Within PET-OMAD-S+D3(BJ) (machine-learned potential), matlockite-type bismuth oxyiodide (+1.6% biaxial strain in the (001) plane) is found to have a cell volume per atom of 22.8 A^3/atom. Experiment gives unstrained BiOI (P4/nmm) a volume of 24.34 Å³/atom (295 K, diffraction).
trigonal cesium hexafluorostannate (Cs₂SnF₆) (P3̄m1, No. 164) was studied in DFT (PBEsol), where its ΔHf equals -2.79 eV atom⁻¹.
Within MACE-MPA-0+D3(BJ) (machine-learned potential), monoclinic hafnium zirconium oxide (HfZr₃O₈) (Pm, No. 6) (-1.2% biaxial strain in the (001) plane) is found to have an energy difference ΔE with respect to the unstrained lattice of 2.993 meV/atom and a mean in-plane stress σ∥ (positive = tensile) of -3.359 GPa.
orthorhombic lead titanate (PbTiO₃) (Imma, No. 74) was studied in r2SCAN meta-GGA, where its density equals 8.233 g/cm^3, its average nearest-neighbor distance equals 2.111 Å, its lattice constant a equals 5.570 Å, its b-axis lattice constant equals 7.871 Å, its unit-cell parameter c equals 5.577 Å and its mean distance d_avg of the 12 nearest atoms from the Pb site equals 2.786 Å. Experiment gives PbTiO3 (tetragonal, P4mm) a density of 7.94 g/cm³ (calculated from crystal structure).
Within DFT (PBEsol), monoclinic yttrium scandium indium nitride (YScIn₂N₄) (Cm, No. 8) is found to have a cell volume per atom of 12.6 A^3/atom.
monoclinic sodium tin tungsten oxide (Na₆SnWO₈) (P2, No. 3) (+2.4% biaxial strain in the (001) plane) was studied in optB88-vdW, where its calculated minimum vertical band gap equals 2.403 eV.
Within DFT (PBE), Au3Ga3Bi2 (Pmm2) (on the lattice of Au3Ga3Sb2) is found to have a density of states within about 0.2 eV of the Fermi energy of 0.400 states/eV per atom.
Within TASK, trigonal WMoS₂Se₂ (P3m1, No. 156) (+2.4% biaxial strain in the (0001) plane, other dimensions held) is found to have a calculated VBM–CBM gap of 0.58 eV. In experiments on WMoS2Se2 (alloy, P63/mmc), the optical gap is 1.74 eV (nanostructure, UV-Vis absorbance).
orthorhombic niobium vanadium silicide (NbVSi₂) (Pmmm, No. 47) was studied in PET-MAD-S 1.6 (machine-learned potential), where its ΔHf equals -0.26 eV atom⁻¹.
rhombohedral In₂TeO (R3̄m, No. 166) was studied in LAK, where its density of states within about 0.2 eV of the Fermi energy equals 0.279 states/eV per atom and its average band velocity magnitude at EF equals 5.167 10⁵ m/s.
Within DFT (PBEsol), In2Al3As4Sb (R3m) (+0.8% uniaxial strain along [11-20]) is found to have a lattice constant a of 4.201 Å, a unit-cell parameter c of 51.30 Å, a density of 4.625 g/cm^3, an average nearest-neighbor distance of 2.509 Å, a shortest Al–neighbor distance in the first coordination shell of 2.449 Å and a largest Al–ligand distance in the first coordination shell of 2.620 Å.
Within DFT-LDA, orthorhombic intermetallic Ti₃Cu₂Al (Pmmn, No. 59) is found to have a ΔHf of -0.21 eV atom⁻¹.
Within AM05, orthorhombic gallium aluminum antimonide (GaAl₂Sb₃) (Imm2, No. 44) is found to have a calculated minimum vertical band gap of 0.872 eV.
Within PET-OMAD-S (machine-learned potential), Mg4SSeTe2 (P4mm) is found to have a cell volume per atom of 22.5 A^3/atom.
Within DFT-LDA, trigonal SnSSe (P3̄m1, No. 164) (-0.8% biaxial strain in the (0001) plane) is found to have a cell volume per atom of 22.8 A^3/atom.
Within DFT (PBEsol), TiW (P21/m) (+1% biaxial strain in the (001) plane) is found to have a density of states within about 0.2 eV of the Fermi energy of 1.170 states/eV per atom, an average band velocity magnitude at EF of 3.336 10⁵ m/s, an energy difference ΔE with respect to the unstrained lattice of 2.524 meV/atom and a mean in-plane stress σ∥ (positive = tensile) of 2.612 GPa.
Within DFT (PBEsol), Ga2S2Te (I41md) (at 1 GPa) is found to have a lattice constant a of 7.001 Å, a unit-cell parameter c of 10.03 Å, a density of 4.474 g/cm^3, an average nearest-neighbor distance of 2.352 Å, a shortest S–neighbor distance in the first coordination shell of 2.300 Å and a largest S–ligand distance in the first coordination shell of 2.348 Å.
Within GW (G0W0 from PBE), orthorhombic barium calcium titanium oxide (BaCaTi₂O₆) (Pmm2, No. 25) is found to have a calculated minimum vertical band gap of 3.894 eV.
A 2D slab of molybdenum diselenide (MoSe₂) was studied in PET-OMAD-S (machine-learned potential), where its lowest optical phonon frequency at Γ (imaginary shown as negative) equals 162.1 cm^-1.
orthorhombic intermetallic Fe₂CoCu (Pmmm, No. 47) was studied in WC, where its density of states within about 0.4 eV of the Fermi energy equals 1.075 states/eV per atom, its spin polarisation near the Fermi level equals -16.81 % and its largest local spin magnetic moment μ_spin equals 2.361 μB.
Within r2SCAN meta-GGA, monoclinic Li₅SbO₅ (C2/m, No. 12) is found to have an effective mass of electrons of 0.56 m_e.
monoclinic CdZn₂SeTe₂ (Cm, No. 8) was studied in DFT (PBEsol), where its calculated minimum vertical band gap equals 0.701 eV.
Hf3ZrO8 (P1) (+1% biaxial strain in the (001) plane) was studied in DFT (PBEsol), where its largest Hf–ligand distance in the first coordination shell equals 2.237 Å and its ε⊥ (normal to the (001) plane) equals -0.694 %.
tetragonal Zr₂CN (P4/mmm, No. 123) (+2.25% uniaxial strain along [100]) was studied in PET-MAD-S 1.6 (machine-learned potential) (remark: without LO-TO splitting), where its highest Γ-point phonon frequency equals 486 cm^-1.
Within r2SCAN+D3(BJ), tetragonal tin magnesium oxide (Sn₅MgO₆) (P4mm, No. 99) is found to have a cell volume per atom of 17.3 A^3/atom.
Within rev-vdW-DF2, paraelectric lithium niobate (+1.5% biaxial strain in the (0001) plane) is found to have a cell volume per atom of 11.1 A^3/atom. In the lab, unstrained LiNbO3 (R-3c) shows a volume of 10.29 Å³/atom (diffraction).
Within DFT (PBEsol), VMoN2 (P-6m2) (-1.5% biaxial strain in the (0001) plane) is found to have a lattice constant a of 2.738 Å, a unit-cell parameter c of 11.00 Å, a density of 8.132 g/cm^3, an average nearest-neighbor distance of 2.077 Å, a shortest N–neighbor distance in the first coordination shell of 2.036 Å and a largest N–ligand distance in the first coordination shell of 2.154 Å.
Within rev-vdW-DF2, orthorhombic Mo₂SSe₃ (Imm2, No. 44) (+1% biaxial strain in the (010) plane) is found to have an effective mass of electrons of 0.66 m_e.
Within DFT (PBEsol), monoclinic ZnCd₅Se₅Te (Cm, No. 8) is found to have a hole eff. mass (directional harmonic avg.) of 0.134 m_e.
ScAlP2 (P3m1) was studied in HSE03, where its calculated minimum vertical band gap equals 2.482 eV.
Na3HI2 (P4/mmm) was studied in r2SCAN+D3(BJ) (remark: doubtful: it includes the strain energy of another functional's geometry), where its ΔHf equals -1.09 eV atom⁻¹.
LaTiAl4 (P6/mmm) (+3% uniaxial strain along [11-20]) was studied in rev-vdW-DF2, where its cell volume per atom equals 20.3 A^3/atom.